{"formula": "tetragonal Cd2CuMn", "sg": "P4/mmm, no. 123", "xc": "MACE-MPA-0 (machine-learned potential)", "c44 [GPa]": 58.22, "Poisson's ratio from the Hill-averaged bulk and shear moduli": 0.328, "longitudinal sound velocity vl (polycrystalline) [km s⁻¹]": 3.846, "aggregate shear-wave velocity VS [km s⁻¹]": 1.946, "Debye characteristic temperature from elastic data [K]": 251.6}
{"formula": "NaNbSe2", "sg": "P63/mmc", "case": "+2.4% biaxial strain in the (0001) plane, other dimensions held", "xc": "DFT-PBEsol", "lowest zone-centre optic mode frequency (negative when imaginary) [1/cm]": 36.21}
{"formula": "tetragonal TiPrO2S", "sg": "P4/mmm, no. 123", "xc": "DFT-r2SCAN", "remark": "not the ground state", "magnetization M [μB/atom]": 0.49}
{"formula": "trigonal ZnCd5O6", "sg": "P-3m1, no. 164", "xc": "HSE03", "remark": "doubtful: the step to a band edge, which was taken from another method's bands, may not hold here", "calculated Eg (direct) [eV]": 0.878}
{"formula": "AlCuAsI", "case": "2D sheet, biaxially strained in plane by +1.2%", "xc": "DFT-PBE", "nearest-neighbor distance averaged over all atoms [Å]": 2.494, "geometric thickness (center to center of the outermost atoms) [Å]": 3.973, "shortest As–neighbor distance in the first coordination shell [Å]": 2.315, "longest As–neighbour distance in the first coordination sphere [Å]": 2.439}
{"formula": "tetragonal TiMg2O4", "case": "-3% equibiaxial strain in (001)", "xc": "PET-OMat-S (machine-learned potential)", "mean atomic volume [Å3/atom]": 10.8}
{"formula": "8H-SiC", "case": "ε_[11-20] = +0.75%, uniaxial", "xc": "DFT-PBE", "calculated Eg (direct) [eV]": 2.850, "experimental value": "unstrained SiC (cubic, F-43m): smallest direct gap = 6.0 eV (300 K)"}
{"formula": "SrCa3Si8", "sg": "C222", "case": "-3.6% uniaxial strain along [010]", "xc": "DFT-r2SCAN", "mean atomic volume [Å3/atom]": 20.9}
{"formula": "rhombohedral RuZrN2", "sg": "R-3m, no. 166", "xc": "MACE-MPA-0 (machine-learned potential)", "formation energy [eV per atom]": -0.62}
{"formula": "tetragonal ZrGeO4", "sg": "I-4m2, no. 119", "xc": "DFT-PBE", "formation energy [eV per atom]": -2.36}
{"formula": "orthorhombic P", "sg": "Cmce, no. 64", "case": "+1.6% equibiaxial strain in (010)", "xc": "PBE+D3(BJ)", "remark": "without LO-TO splitting", "highest Γ-point phonon frequency [1/cm]": 449, "experimental value": "unstrained P (orthorhombic A17 black phosphorus, Cmce): highest zone-centre phonon = 467 cm⁻¹ (Raman)"}
{"formula": "rhombohedral Co3RuGeSi3", "sg": "R3, no. 146", "case": "ε_[11-20] = -0.8%, uniaxial", "xc": "DFT-PBE", "average DOS within approximately ±0.2 eV of the Fermi level [states/eV per atom]": 0.557, "spin polarization ratio near the Fermi energy [%]": -52.37, "largest atomic spin magnetic moment [Bohr magnetons]": 0.311, "strain energy [meV/atom]": 0.554, "applied uniaxial stress (σ > 0 for tension) [GPa]": -1.962}
{"formula": "orthorhombic ordered Ga0.25Sc0.75N", "sg": "Pmm2, no. 25", "case": "4 GPa", "xc": "DFT-PBE", "mean atomic volume [Å3/atom]": 12.8}
{"formula": "tetragonal RuBiO3", "sg": "P4mm, no. 99", "xc": "r2SCAN+rVV10", "average DOS within approximately ±0.2 eV of the Fermi level [states/eV per atom]": 0.453}
{"formula": "cubic BaF2", "sg": "Fm-3m", "case": "+0.8% uniaxial strain along [111]", "xc": "PBE+D3", "calculated Eg (direct) [eV]": 6.780, "experimental value": "unstrained BaF2 (Fm-3m): smallest direct gap = 11.0 eV (far-UV reflectance)"}
{"formula": "monoclinic Al2Sc2InYN6", "sg": "C2, no. 5", "case": "ε_[010] = +1.6%, uniaxial", "xc": "GW (G₀W₀@PBE)", "calculated Eg [eV]": 2.65}